Crystal  Symmetry  System  Theory  Remark  E_vac − E_F [eV]  expt.
CoAl6  C2/m  (001) surface, 12.7 Å film  optB88-vdW  -  4.19  -
tetragonal WSi2(110)  I4/mmm  13.6 Å film  DFT-PBEsol  -  4.41  WSi2 (I4/mmm): work function 4.62 eV
B2 CoTi  Pm-3m  (110) surface, 6.3 Å film  DFT-PBE  -  4.17  -
ordered BiSbSe0.5Te2.5  -  tin dopant on an antimony site in a sheet, 1 in 4  DFT (LDA)  -  5.17  -
HfTi5N6(100)  C2/m  9.0 Å film  DFT (LDA)  -  3.53  -
MoP(11-20)  P-6m2  11.3 Å film  DFT (LDA)  -  4.99  -
HfRu  -  thin (110)-oriented layer, about 11 Å thick, with Li for the outermost Hf  DFT-PBE  -  3.91  -
WIrO4(001)  P21/c  10.4 Å film  DFT (r2SCAN)  -  5.30  -
hexagonal CrSi2(0001)  -  8.4 Å film  LAK  -  4.15  CrSi2 (P6222): work function 3.78 eV
MoSTe  P3m1  sheet, 4 layers  PBE+D3(BJ)  doubtful  5.10  -
epsilon-Ag3Sn  Pmmn  (100) surface, 7.3 Å film  r²SCAN+rVV10  -  4.49  -
θ-CuGa2(001)  -  11.5 Å film  DFT (LDA)  -  4.99  -
TiCo2Al  P4/mmm  (110) surface, 8.3 Å film  vdW-DF-cx  -  4.31  -
CoPtAgAl(110)  F-43m  6.4 Å film  DFT-PBEsol  -  4.89  -
rock-salt TiC(001)  Fm-3m  4.3 Å film  BLYP  -  3.54  work function 3.8 eV ((001) face, experiment quoted from Oshima et al.)
LiZn(001)  Fd-3m  7.4 Å film  rSCAN  -  3.45  -
Nb2CN(11-20)  P-6m2  6.0 Å film  DFT-PBEsol  -  4.02  -
WSiC2  P3m1  (11-20) surface, 4.6 Å film  DFT-PBEsol  -  4.49  -
TaC  -  thin (001)-oriented layer, about 11 Å thick, with Hf for the outermost Ta  DFT-PBEsol  -  3.20  -
SrB6(311)  Pm-3m  3.8 Å film  DFT-PBEsol  -  3.84  SrB6 (Pm-3m): work function 2.67 eV (thermionic emission)
Mo5As4(110)  I4/m  6.8 Å film  DFT-PBE  -  4.17  -
TiSi(100)  Cmmm  7.2 Å film  DFT (LDA)  -  4.16  -
gamma-TiAl  P4/mmm  (101) surface, 9.2 Å film  DFT (LDA)  -  4.51  -
Cu2Al3  -  thin (0001)-oriented layer, about 10 Å thick  DFT-PBEsol  -  4.21  -